At the rVV10 level, lead replacing platinum (Pb_{Pt}) in 1T-PtS2 (substituted fraction x = 1/9) shows a computed largest energy gap near the Fermi level of 0.360 eV and a computed HOMO-LUMO gap of 0.360 eV. In experiments on undoped PtS2 (P-3m1), the band gap is 0.95 eV (layer-type structure).

At the LDA level, trigonal Zn3S2Se (P3m1, trigonal) shows a computed largest energy gap near the Fermi level of 1.478 eV and a computed HOMO-LUMO gap of 1.478 eV.

According to GW (G0W0 from r2SCAN), triclinic SiO2 (P1, triclinic) has a computed largest energy gap near the Fermi level of 9.120 eV and a computed HOMO-LUMO gap of 9.120 eV. Experimentally, SiO2 (phase not stated) has a band gap of 9.0 eV (indirect).

According to PBEsol, monoclinic In3GaAl4N8 (Cm, monoclinic) has a computed largest energy gap near the Fermi level of 1.097 eV and a computed HOMO-LUMO gap of 1.097 eV.

According to r2SCAN, orthorhombic GaAl5PAs5 (Pmm2, orthorhombic) has a computed largest energy gap near the Fermi level of 1.742 eV and a computed HOMO-LUMO gap of 1.742 eV.

According to r2SCAN, antimony replacing tungsten (Sb_{W}) in monoclinic BaWO4 (C2/c, monoclinic) (substituted fraction x = 1/4) has a computed largest energy gap near the Fermi level of 4.204 eV and a computed HOMO-LUMO gap of 0.000 eV.

According to HSE06, phosphorus replacing sulfur (P_{S}) (next to 4 Pb and 2 Sn) in monoclinic Pb7SnS6Se2 (P2/m, monoclinic) (substituted fraction x = 1/12) has a computed largest energy gap near the Fermi level of 0.371 eV and a computed HOMO-LUMO gap of 0.000 eV.

At the HSE06 level, tin replacing zinc (Sn_{Zn}) in orthorhombic Cu2ZnSiS4 (substituted fraction x = 1/4) shows a computed largest energy gap near the Fermi level of 2.435 eV and a computed HOMO-LUMO gap of 2.435 eV. Measurements on undoped Cu2ZnSiS4 (orthorhombic, wurtzite-derived, Pmn21) find a band gap of 3.04 eV.

At the r2SCAN level, beryllium replacing magnesium (Be_{Mg}) in rock-salt MgO (substituted fraction x = 1/27) shows a computed largest energy gap near the Fermi level of 5.577 eV and a computed HOMO-LUMO gap of 5.577 eV. In experiments on undoped MgO (Fm-3m), the band gap is 7.8 eV (direct).

According to r2SCAN, bromine replacing chlorine (Br_{Cl}) in trigonal RbMgRhCl6 (P312, trigonal) (substituted fraction x = 1/18) has a computed largest energy gap near the Fermi level of 2.204 eV and a computed HOMO-LUMO gap of 2.204 eV.

At the HSE06 level, a neutral O vacancy (site 2 of 4) in CdZn6O7 (C2) (28-atom cell) shows a computed largest energy gap near the Fermi level of 2.330 eV and a computed HOMO-LUMO gap of 2.330 eV.

At the HSE06 level, a neutral aluminum vacancy (V_{Al}) (site 6 of 7) in triclinic Al7P3As4 (P1, triclinic) (28-atom host supercell) (remark: doubtful) shows a computed largest energy gap near the Fermi level of 1.186 eV.

At the PBEsol level, arsenic replacing germanium (As_{Ge}) in ilmenite-type ZnGeO3 (R-3, rhombohedral) (substituted fraction x = 1/8) shows a computed largest energy gap near the Fermi level of 1.857 eV and a computed HOMO-LUMO gap of 0.000 eV.

At the r2SCAN level, a neutral strontium interstitial (Sr_{i}) in orthorhombic SrPb2F6 (Immm, orthorhombic) (36-atom host supercell) shows a computed largest energy gap near the Fermi level of 2.659 eV and a computed HOMO-LUMO gap of 1.601 eV.

According to HSE06, Cu substituting for Mg in MgCd3S4 (P3m1) (1 in 4) has a computed largest energy gap near the Fermi level of 1.329 eV, a computed HOMO-LUMO gap of 0.954 eV, a total spin moment m_s of the cell of 1 Bohr magnetons and a highest spin magnetic moment among all atomic sites of 0.555 Bohr magnetons.

At the r2SCANh level, MgBi2O6 (P42/mnm) shows a computed largest energy gap near the Fermi level of 0.984 eV and a computed HOMO-LUMO gap of 0.984 eV. As measured, MgBi2O6 (P42/mnm) has a band gap of 1.8 eV (powder, optical band gap).

At the HSE06 level, a neutral phosphorus vacancy (V_{P}) (site 1 of 2) in rhombohedral Cu3P2O8 (R3, rhombohedral) (26-atom host supercell) (remark: not the ground state; doubtful) shows a computed largest energy gap near the Fermi level of 1.914 eV.

According to r2SCAN+D3(BJ), silicon replacing gallium (Si_{Ga}) (site 5 of 7) in trigonal Ga7AlTe4Se4 (P3m1, trigonal) (substituted fraction x = 1/21) has a computed largest energy gap near the Fermi level of 0.807 eV and a computed HOMO-LUMO gap of 0.000 eV.

According to HSE12, a neutral cadmium interstitial (Cd_{i}) in rhombohedral Cd8S7Se (R3m, rhombohedral) (48-atom host supercell) has a computed largest energy gap near the Fermi level of 1.185 eV and a computed HOMO-LUMO gap of 0.659 eV.

At the HSE06 level, a neutral lithium interstitial defect (Li_{i}) in rhombohedral ScCr2AlO6 (R3, rhombohedral) (40-atom host supercell) shows a computed largest energy gap near the Fermi level of 1.451 eV, a computed HOMO-LUMO gap of 0.995 eV, a total spin moment m_s of the cell of 23 Bohr magnetons and a highest spin magnetic moment among all atomic sites of 2.877 Bohr magnetons.

According to HSE06+D3(BJ), I substituting for Se (site 3 of 3) in W2Se3Te (P-6m2) (1 in 18) has a computed largest energy gap near the Fermi level of 0.648 eV and a computed HOMO-LUMO gap of 0.000 eV.

At the RS-DDH level, a neutral tin vacancy (V_{Sn}) (site 1 of 2) in cubic Sn2F3Cl (P213, cubic) (24-atom host supercell) shows a computed largest energy gap near the Fermi level of 4.923 eV and a computed HOMO-LUMO gap of 4.923 eV.

According to HSE06, Cd substituting for Na in Fr2NaRhF6 (Fm-3m) (1 in 4) (remark: doubtful: a hybrid seldom loses a moment, so this one has probably kept a false state from its start) has a computed largest energy gap near the Fermi level of 2.705 eV, a computed HOMO-LUMO gap of 0.000 eV, a total spin moment m_s of the cell of 0.000 Bohr magnetons and a highest spin magnetic moment among all atomic sites of 0.000 Bohr magnetons.

According to r2SCAN+rVV10, selenium replacing fluorine (Se_{F}) in monoclinic Pb2SO4F2 (C2/c, monoclinic) (substituted fraction x = 1/8) has a computed largest energy gap near the Fermi level of 2.888 eV and a computed HOMO-LUMO gap of 0.635 eV.